Computed values

DFT-PBE predicts that a sheet of CdI2-type GeI₂ [P-3m1] (1-layer) has a calculated band gap of 2.14 eV. As measured, bulk GeI2 (P-3m1) has a band gap of 2.59 eV (optical measurement). LDA (VWN) gives a sheet of ordered MoS₁.₅Se₀.₅ [P2₁/m] (2-layer stack) a calculated band gap of 1.03 eV. In experiments on MoS1.5Se0.5 (alloy, P63/mmc), the optical gap is 1.79 eV (1 layer, photoluminescence). DFT-PBE gives the (010) face of Y₂GaSn₂As [Amm2] (4.4 Å slab) a calculated band gap of 0.00 eV. PW91 predicts that RbAsO₂ [Pbcm] has a calculated band gap of 3.96 eV. DFT-HSE06 gives the (100) surface of PbSnS2 [C2/m] (8.2 Å film) a calculated band gap of 1.47 eV. Measurements on bulk PbSnS2 (Pnma) find an optical gap of 1.05 eV. DFT-r2SCAN gives a (11-20) film of InGaNAs (about 7 Å thick (on the ordered crystal's own axes), with P for the outermost As) a calculated band gap of 0.21 eV. DFT-r2SCAN predicts that the (11-20) face of PtSeTe [P3m1] (7.8 Å slab) has a calculated band gap of 0.00 eV. PBE+D3(BJ) predicts that ordered GaTe₀.₂₅S₀.₇₅ [P3m1] (remark: doubtful: the gap is so narrow that the bands may be crossed or inverted) has a calculated band gap of 0.09 eV. DFT-PBE predicts that the (11-20) face of ordered Hg₀.₅Zn₀.₅Se [P3m1] (6.2 Å slab) has a calculated band gap of 1.57 eV. DFT-HSE06 predicts that a sheet of 6H-CdI₂ [P3m1] (3-layer stack) has a calculated band gap of 3.28 eV. Experimentally, bulk CdI2 (phase not stated) has a band gap of 3.48 eV. DFT (LDA) predicts that the (110) face of RuIr [P4/mmm] (11.4 Å slab) has a calculated band gap of 0.00 eV. PBE0@PBE gives a (100) film of ordered Ga₀.₈Al₀.₂P (≈9-Å-thick layer, film plane {310} in the underlying cubic frame, outermost Ga exchanged for In) a calculated band gap of 2.58 eV. DFT-PBEsol predicts that the (001) surface of rock-salt PbS [Fm-3m] (8.8 Å film) has a calculated band gap of 0.86 eV. As measured, bulk PbS (cubic, Fm-3m) has a band gap of 0.41 eV (298 K). DFT-HSE06 predicts that a sheet of PtS₂ [P-3m1] (1-layer) has a calculated band gap of 2.72 eV. In experiments on PtS2 (1T layered, P-3m1), the band gap is 1.03 eV (few layers, film, 3.8 nm, 77 K, STS). r2SCAN+D3(BJ) predicts that BaSi [Cmcm] has a calculated band gap of 0.00 eV. DFT-HSE06 predicts that ordered Mg₀.₅Zn₀.₅O [P3m1] has a calculated band gap of 3.50 eV. In experiments on Mg0.5Zn0.5O (alloy), the band gap is 4.5 eV (film).